DFT results

Task: estimate the MS2 result for a sheet of germanium carbide (GeC).
Answer: computed band gap 2.29 eV

Q: What does rev-vdW-DF2 give for ordered W0.5Mo0.5Se2 (No. 187) (-3.6% biaxial strain in the (0001) plane, other dimensions held)?
A: The energy relative to the unstrained cell is 41.03 meV/atom and the mean in-plane stress, positive in tension is -9.466 GPa.

Task: estimate the PET-MAD-S 1.6 (machine-learned potential) result for WTi3Si4 (No. 25) (-1% uniaxial strain along [001]).
Answer: volume 14.6 Å³ per atom

Task: estimate the PBE result for ordered CsPbCl1.5Br1.5 (No. 115) (+2% biaxial strain in the (001) plane) (remark: doubtful).
Answer: energy relative to the unstrained cell 4.322 meV/atom

Q: What does LDA (VWN) give for GaSbAs2 (No. 160)?
A: The density of states within about 0.2 eV of the Fermi level is 0.217 states/eV per atom and the mean Fermi velocity is 6.917 10⁵ m/s.

Task: estimate the r2SCAN+D3(BJ)-ATM result for delta-GaSe (P63mc) (+1.2% biaxial strain in the (0001) plane).
Answer: volume 25.2 Å³ per atom
Experimentally, unstrained GaSe (P63mc) has a volume of 24.41 Å³/atom (diffraction).

Q: What does HSE06@PBE give for ordered SrBr1.5I0.5 (No. 187) (+0.75% biaxial strain in the (10-10) plane)?
A: The computed band gap is 4.11 eV.

Q: What does PET-OMat-S (machine-learned potential) give for ordered Cd0.5Hg0.5SnS2 (No. 156) (remark: doubtful: it relaxed to a cell whose proportions differ from the given one's by over 8%)?
A: The lowest optical phonon at the zone centre (negative if imaginary) is 21.93 cm⁻¹.

Q: What does GLLB-SC give for zinc blende gallium monophosphide (at 3 GPa)?
A: The hole mass (harmonic mean over directions) is 0.249 m_e.
Experiment gives GaP (cubic, F-43m) at ambient pressure a hole mass of 0.6 m_e.

Task: estimate the r2SCAN+D3(BJ)-ATM result for Li13Sn5 (No. 164) (at 3 GPa).
Answer: density of states within about 0.4 eV of the Fermi level 0.164 states/eV per atom

Q: What does PET-OMAD-S (machine-learned potential) give for NaSbSTe (No. 25)?
A: The lowest optical phonon at the zone centre (negative if imaginary) is -250.5 cm⁻¹.

Q: What does HSE06@PBE give for In2AlP3 (No. 156)?
A: The computed band gap is 2.01 eV.

Q: What does HSE06@PBE give for AlB2N3 (No. 44)?
A: The computed band gap is 4.44 eV.

Task: estimate the r²SCAN result for tetragonal germanium(IV) oxide (+2.4% biaxial strain in the (001) plane).
Answer: volume 9.6 Å³ per atom
Experimentally, unstrained GeO2 (P42/mnm) has a volume of 9.20 Å³/atom (diffraction).

Q: What does PBE give for Sn3MgO4 (No. 38) (+1.6% biaxial strain in the (001) plane)?
A: The computed band gap is 1.03 eV.

Task: estimate the PBEsol result for ordered Ga0.5Al0.5N (No. 160) (R3m order with 50% unlike pairs).
Answer: volume 10.9 Å³ per atom

Q: What does PBE+D3(BJ) give for In2B4N3P3 (No. 38) (remark: doubtful)?
A: The hole mass (harmonic mean over directions) is 0.367 m_e.

Q: What does PBE+D3(BJ) give for ordered WSe1.5Te0.5 (No. 187) (P3m1 order with 15% unlike pairs)?
A: The bulk modulus is 56 GPa.

Q: What does r²SCAN give for HfTa3Al2C2 (No. 156)?
A: The density of states within about 0.2 eV of the Fermi level is 0.305 states/eV per atom.

Task: estimate the PBE result for MnFeCo (No. 107).
Answer: magnetic moment 0.00 μB per atom

Task: estimate the PBE0@PBE result for tin(IV) oxide (SnO2) (No. 180).
Answer: computed smallest direct gap 4.505 eV
When SnO2 (P42/mnm) is measured, the band gap is 3.62 eV (300 K).

Task: estimate the PBE result for MgCr4S8 (R3m) (+4.5% uniaxial strain along [11-20]).
Answer: lattice constant a 6.929 Å, lattice constant c 17.06 Å, density 3.348 g/cm³, mean distance to the nearest neighbour 2.382 Å, shortest distance from Mg to its first shell of neighbours 2.498 Å and longest distance from Mg to its first shell of neighbours 2.602 Å

Q: What does MACE-MPA-0 (machine-learned potential) give for MgSb2O5 (No. 63) (remark: without LO-TO splitting)?
A: The highest zone-center phonon is 611 cm⁻¹.

Q: What does rVV10 give for CuF2 (Pbca)?
A: The volume is 11.4 Å³ per atom.
In experiments on CuF2 (P21/c), the volume is 11.57 Å³/atom (diffraction).